We ran hybrid DFT (HSE06) on Ba2ZnAgN [P4/mmm, No. 123] and found that its ΔEf is -0.17 eV per atom.
When Sn3S5Se [P31m, No. 157] is calculated with TASK, the effective mass of electrons is 0.46 m_e.
When NbMoAg2Al4 [P-4m2, No. 115] is calculated with r2SCAN+SOC, the density of states N(E) averaged over approximately EF ± 0.2 eV is 0.559 states/eV per atom.
We ran DFT (r2SCAN) on double perovskite Ba2LuTaO6 and found that its calculated minimum direct band gap is 3.968 eV.
Experimentally, unstrained Cu2ZnGeS4 (I-4) has a band gap of 2.25 eV (single crystal, spectroscopic ellipsometry at room temperature). When kesterite Cu2ZnGeS4 (+3% biaxial strain in the (110) plane, other dimensions held) is calculated with hybrid DFT (HSE06), the calculated energy band gap is 1.80 eV.
We ran hybrid DFT (HSE06) on Mg2AsN3 [Cmc2_1, No. 36] and found that its calculated minimum direct band gap is 4.232 eV.
We ran DFT (PBEsol) on Ti5HfCN5 [P3m1, No. 156] and found that its density of states N(E) averaged over approximately EF ± 0.4 eV is 0.357 states/eV per atom, its Hill shear modulus is 194.3 GPa, its aggregate Young's modulus Y (VRH) is 475.5 GPa, its elastic constant C11 is 528.7 GPa, its elastic constant C12 is 147.7 GPa and its elastic constant C13 is 179.7 GPa.
We ran DFT (r2SCAN) on RbNaPtF6 [P312, No. 149] and found that its ΔEf is -2.32 eV per atom.
When CaPd2SiAs [I4mm, No. 107] is calculated with hybrid DFT (HSE06), the ΔEf is -0.92 eV per atom.
We ran GW (G₀W₀@r2SCAN) on Sr2Ca4TeSe5 [C2] (+1.12% shear strain between [100] and [010]) and found that its calculated energy band gap is 3.64 eV.
We ran MS2 on Co6Zn3Si2Ge [Cmmm] (remark: doubtful: it includes the strain energy of another functional's geometry) and found that its excess enthalpy over a mechanical mixture of P4/mmm Co2ZnSi and P4/mmm Co2ZnGe is 8.908 meV per atom.
We ran DFT (r2SCAN) on In2AlPTe3 [Cm] and found that its max. Γ phonon freq. (computed cell) is 374.4 cm^-1.